## tetragonal Sm2TlGe2 in P4/mbm
PBEsol results
mean linear thermal expansion at 300 K in the full quasi-harmonic approximation by PBEsol: 15.3 10⁻⁶/K
share of the other modes' expansion at 300 K that stiffening modes cancel, by PBEsol: 0.0 %

## orthorhombic Na3TbCd2Pb2 in Fmm2
PBEsol results
mean linear thermal expansion at 300 K in the full quasi-harmonic approximation by PBEsol: 28.8 10⁻⁶/K
share of the positive part of the expansion at 300 K that modes with a negative Grüneisen parameter cancel, by PBEsol: 0.0 %
adiabatic warming under pressure at 300 K by PBEsol: 13.8 K/GPa

## tetragonal K2LaBrF4 in P4/mmm
PBEsol, fully quasi-harmonic results
mean linear thermal expansion at 300 K in the full quasi-harmonic approximation by PBEsol: 33.8 10⁻⁶/K

## Nb2SnC MAX phase in P63/mmc
PBEsol, fully quasi-harmonic results
mean linear thermal expansion at 300 K in the full quasi-harmonic approximation by PBEsol: 7.2 10⁻⁶/K
measured: linear thermal expansion coefficient = 9.3 10⁻⁶/K (average over a and c axes, high-temperature diffraction)

## tetragonal Yb2Pd2In in P4/mbm
PBEsol results
mean linear thermal expansion at 300 K in the full quasi-harmonic approximation by PBEsol: 16.1 10⁻⁶/K
share of the other modes' expansion at 300 K that stiffening modes cancel, by PBEsol: 2 %

## hexagonal ReB2 in P63/mmc
PBEsol, fully quasi-harmonic results
mean linear thermal expansion at 300 K in the full quasi-harmonic approximation by PBEsol: 3.9 10⁻⁶/K
measured: linear thermal expansion coefficient = 4.5 10⁻⁶/K (in the basal plane, 300 K, high-temperature X-ray powder diffraction)

## orthorhombic YCdTlPb in Pmmm
PBEsol results
mean linear thermal expansion at 300 K in the full quasi-harmonic approximation by PBEsol: 21.9 10⁻⁶/K
share of the other modes' expansion at 300 K that stiffening modes cancel, by PBEsol: 0.0 %
mismatch with 21 × 10⁻⁶/K of the mean linear thermal expansion at 300 K by PBEsol: 1.8 10⁻⁶/K

## LuMoC2 in Pnma
PBEsol results
mean linear thermal expansion at 300 K in the full quasi-harmonic approximation by PBEsol: 6.0 10⁻⁶/K
share of the other modes' expansion at 300 K that stiffening modes cancel, by PBEsol: 0.0 %

## hexagonal YPdP in P63/mmc
PBEsol results
mean linear thermal expansion at 300 K in the full quasi-harmonic approximation by PBEsol: 10.0 10⁻⁶/K
share of the positive part of the expansion at 300 K that modes with a negative Grüneisen parameter cancel, by PBEsol: 2 %

## rock-salt YbSe in Fm-3m
PBEsol results
mean linear thermal expansion at 300 K in the full quasi-harmonic approximation by PBEsol: 15.9 10⁻⁶/K
share of the other modes' expansion at 300 K that stiffening modes cancel, by PBEsol: 0.0 %

## tetragonal SrAu4Cd2 in I4/mmm
PBEsol results
mean linear thermal expansion at 300 K in the full quasi-harmonic approximation by PBEsol: 22.6 10⁻⁶/K
share of the other modes' expansion at 300 K that stiffening modes cancel, by PBEsol: 0.0 %
mismatch with 21 × 10⁻⁶/K of the mean linear thermal expansion at 300 K by PBEsol: 2.0 10⁻⁶/K

## orthorhombic HfZr in Pnma
PBEsol, fully quasi-harmonic results
mean linear thermal expansion at 300 K in the full quasi-harmonic approximation by PBEsol: 6.7 10⁻⁶/K